r2SCAN meta-GGA run on rhombohedral CuIr (space group No. 166) finished: volume = 13.2 Å3/atom
vdW-DF-cx run on Sc3AlIn2N6 (space group C2/m) (remark: doubtful: it includes the strain energy of another functional's geometry) finished: mixing energy relative to ScInN2 and ScAlN2 in the C2/m structure = 10.85 meV/atom
revPBE+D3(BJ) run on orthorhombic ordered Mg0.8Zn0.2O (space group No. 71) finished: calculated largest eigenvalue gap in the neighborhood of the Fermi level = 3.337 eV, calculated energy of the lowest unoccupied state relative to the highest occupied state = 3.337 eV
MACE-MPA-0 (machine-learned potential) run on face-centered cubic Ti, neutral H in an interstitial position (H_i), 27-atom cell, chemical potentials of the pure elements finished: defect formation enthalpy ΔH_f = -0.72 eV
DFT (PBEsol) run on SnPtS4 (space group P3m1), neutral S-on-Pt antisite, 24-atom cell, from the pure elements (remark: doubtful: it includes the strain energy of another functional's geometry) finished: defect formation enthalpy ΔH_f = 2.49 eV
rSCAN run on tetragonal Co3Fe2 (space group No. 139), neutral Co monovacancy (V_Co) (14-fold site), 25-atom simulation cell finished: density of electronic states g(E) within roughly 0.4 eV on either side of the Fermi level = 0.460 states/eV per atom, spin polarisation near the Fermi level = -41.95 %, cell spin magnetic moment = 53.85 μB, max. atomic spin moment m_s = 3.007 μB
PET-OMAD-S (machine-learned potential) run on hexagonal Ga2MgBe9 (space group No. 189) finished: VRH shear modulus G = 25.99 GPa, VRH-averaged elastic modulus E = 70.73 GPa, ω_max(Γ) of the simulation cell = 573.7 cm-1
DFT (PBEsol) run on rhombohedral ordered InGa0.5Al0.5O3 (space group No. 146) finished: density ρ = 6.587 g/cm3, ⟨d_NN⟩ = 1.958 Å, lattice constant a = 5.209 Å, unit cell dimension c = 13.59 Å, average distance from Ga to its 6 nearest neighbors = 2.021 Å, average distance from In to its 6 nearest neighbors = 2.188 Å
HSE06@PBE run on ordered PtSTe0.75Se0.25, nanosheet finished: calculated E_g = 1.59 eV
HSE06@PBE run on GeSb2Te4, neutral Te vacancy (next to 6 Sb) in a sheet, 28-atom cell (remark: doubtful: the step to a band edge, which was taken from another method's bands, may not hold here) finished: conduction band minimum below the vacuum level = 4.38 eV
DFT (PBEsol) run on RuIrO4 (space group P-421m), neutral O vacancy (next to 2 Ir and 1 Ru), 24-atom cell finished: density of electronic states g(E) within roughly 0.4 eV on either side of the Fermi level = 0.495 states/eV per atom
DFT (PBE) run on Au3In2GaSb2 (space group Pmm2) finished: formation energy per atom = -0.05 eV atom⁻¹
DFT (PBEsol) run on rutile TiO2, (101)-oriented surface, 9.9 Å thick layer finished: ⟨d_NN⟩ = 1.836 Å, film thickness (nucleus to nucleus) = 8.868 Å, shortest interatomic distance = 1.810 Å
DFT (PBEsol) run on RuCu2Al3 (space group Pmma), Ga substituting for Al (next to 6 Al, 4 Cu and 4 Ru), 1 in 12 finished: density of electronic states g(E) within roughly 0.4 eV on either side of the Fermi level = 0.315 states/eV per atom
DFT (PBE) run on D022 TaAl3 (space group I4/mmm), Zn substituting for Al (site 1 of 2), 2.08% Zn finished: density of electronic states g(E) within roughly 0.4 eV on either side of the Fermi level = 0.188 states/eV per atom
DFT (PBE) run on rhombohedral Si2CGe (space group No. 160), neutral antisite Ge on the Si sublattice (Ge_Si) (4-fold site), +0.5% biaxial strain in the (0001) plane of the ordered structure, 28-atom supercell finished: largest host-atom relaxation distance = 0.071 Å
r2SCAN+D4 run on rhombohedral GaInS3 (space group No. 155) (remark: doubtful: it includes the strain energy of another functional's geometry) finished: formation energy per atom = -0.74 eV atom⁻¹
PBE+D3(BJ) run on orthorhombic AsP (space group No. 36) finished: formation energy per atom = 0.07 eV atom⁻¹
r2SCAN meta-GGA run on CoFe (space group Imma), (001) surface, 15.9 Å film (remark: doubtful: it includes the strain energy of another functional's geometry) finished: E_surf = 2.54 J m⁻²
DFT (PBEsol) run on chalcopyrite In0.5Ga0.5P, (110)-oriented surface, 8.0 Å thick layer finished: ⟨d_NN⟩ = 2.382 Å, film thickness (nucleus to nucleus) = 6.654 Å, shortest interatomic distance = 2.313 Å
DFT (PBE) run on orthorhombic Ta3Ge4Si2 (space group No. 21), (001)-oriented surface, 13.3 Å thick layer finished: work function φ = 4.15 eV
vdW-DF-cx run on hexagonal GaN, (10-10)-oriented surface, 11.0 Å thick layer finished: conduction band minimum below the vacuum level = 4.18 eV; vs observed: electron affinity = 4.06 eV ((10-10) face, scanning tunnelling spectroscopy in vacuum)
rev-vdW-DF2 run on monoclinic ordered Sn0.5Ge0.5Sb2S4 (space group No. 8) finished: density ρ = 4.634 g/cm3, ⟨d_NN⟩ = 2.663 Å, lattice constant a = 25.47 Å, cell parameter along the b axis = 3.904 Å, unit cell dimension c = 6.766 Å, ∠(a, c) of the conventional cell = 95.14 °
DFT (PBE) run on cubic ordered Cd0.25Hg0.75Te (space group No. 221) finished: density of electronic states g(E) within roughly 0.4 eV on either side of the Fermi level = 0.454 states/eV per atom